GGA-PBE run on Y₆Ni₂Cd (No. 71) finished: atomic volume = 25.4 Å3/atom
DFT-LDA run on TaP (No. 189) finished: bulk modulus B = 177 GPa [experiment: TaP (I41md): bulk modulus 225 GPa (synchrotron XRD in a diamond anvil cell)]
SevenNet-l3i5 (machine-learned potential) run on AlB2-type TaB2 (P6/mmm) finished: E_f = -0.66 eV/atom [experiment: formation enthalpy -52 kcal/mol (AlB2 type, 298 K)]
GGA-PBEsol run on CoCuAl₂ (No. 123) finished: density of states within about 0.2 eV of the Fermi energy = 0.484 states/eV per atom, mean magnitude of the group velocity on the Fermi surface = 4.419 10⁵ m/s, c-axis unscreened plasma energy = 6.051 eV, (ρλ)_avg over directions = 10.70 10⁻¹⁶ Ω m², ρλ perpendicular to the c-axis = 13.34 10⁻¹⁶ Ω m², ρ × λ parallel to the c axis = 7.661 10⁻¹⁶ Ω m²
AM05 run on InAlO₃ (No. 221) finished: atomic volume = 10.0 Å3/atom
r2SCAN+D3(BJ) run on LiAuSb (No. 216) finished: atomic volume = 21.1 Å3/atom
revPBE run on RuIr (No. 156) finished: density of states within about 0.2 eV of the Fermi energy = 0.878 states/eV per atom
PET-OMAD-S (machine-learned potential) run on B2 ScAl (No. 221), -2.4% biaxial strain in the (001) plane (remark: without LO-TO splitting) finished: ω_max(Γ) = 295 cm⁻¹
r²SCAN run on zinc-blende AlN finished: lattice parameter a = 4.377 Å, density = 3.247 g/cm³, average nearest-neighbour interatomic distance = 1.895 Å, min. NN distance for Al = 1.895 Å [experiment: a = 4.38 Å (zincblende); AlN (2H, P63mc): density 3.26 g/cm³]
r²SCAN run on Co3C (Pnma), -3.6% uniaxial strain along [100] finished: magnetization M = 0.92 μB per atom
revPBE+D3(BJ) run on InB₃N₃P (No. 25) (remark: doubtful: the gap is so narrow that the bands may be inverted) finished: electron effective mass = 0.60 m₀
PET-OMat-S (machine-learned potential) run on Zr₂Nb₃C₂N₃ (No. 160) (remark: without LO-TO splitting) finished: ω_max(Γ) = 642 cm⁻¹
r²SCAN run on Zn₃CdS₂SeTe (No. 8), +1.5% biaxial strain in the (001) plane finished: maximum distance from Te to its first-shell neighbors = 2.739 Å, strain perpendicular to the (001) plane = -1.295 %
PET-OMat-S+D3(BJ) (machine-learned potential) run on TiGeO₄ (No. 65), -1.6% biaxial strain in the (001) plane finished: strain energy per atom = 6.000 meV/atom, mean in-plane stress (negative in compression) = -6.189 GPa
GFN1-xTB (tight binding) run on In₅P₂As₃ (No. 44), -1% biaxial strain in the (010) plane finished: strain energy per atom = 1.455 meV/atom, mean in-plane stress (negative in compression) = -0.839 GPa
GGA-PBE run on alpha-VSO₅, spins ferromagnetic (remark: doubtful: it includes the strain energy of another functional's geometry) finished: E_f = -1.71 eV/atom [experiment: VSO5 (phase not stated): formation enthalpy -1309 kJ/mol (298 K)]
GGA-PBE run on BiInSe₃, ultrathin sheet, +3.6% uniaxial strain in its plane, at right angles to a shortest lattice vector, other dimensions held finished: average nearest-neighbour interatomic distance = 2.802 Å, thickness between the outermost atoms = 6.702 Å, minimum distance from Se to its nearest neighbors = 2.739 Å, maximum distance from Se to its first-shell neighbors = 3.184 Å
SevenNet-l3i5 (machine-learned potential) run on Zn₃SeTe₂ (No. 186) (remark: without LO-TO splitting) finished: ω_max(Γ) = 195 cm⁻¹
GGA-PBEsol run on zinc-blende ZnS, +1.6% uniaxial strain along [111] finished: strain energy per atom = 1.708 meV/atom, uniaxial stress σ (positive in tension) = 1.938 GPa
GGA-PBE run on Zn5Se2Te3 (I-4m2), -3% uniaxial strain along [001] finished: strain energy per atom = 3.194 meV/atom, uniaxial stress σ (positive in tension) = -1.190 GPa
rev-vdW-DF2 run on SnZnSeTe (R3m) finished: computed energy gap = 0.00 eV
DFT-LDA run on RuNi₂Al (No. 225) finished: density of states within about 0.2 eV of the Fermi energy = 1.467 states/eV per atom, mean magnitude of the group velocity on the Fermi surface = 1.405 10⁵ m/s, spin polarization P close to the Fermi level = -38.52 %, maximum site-projected spin moment = 0.491 μ_B
PBE+U run on Hf₃ZrO₈ (No. 221) finished: electron effective mass = 0.89 m₀
GGA-PBEsol run on YBa₂Cu₃O₇ (No. 47), +1% uniaxial strain along [100] finished: maximum distance from Ba to its first-shell neighbors = 2.965 Å, mean transverse normal strain = -0.358 %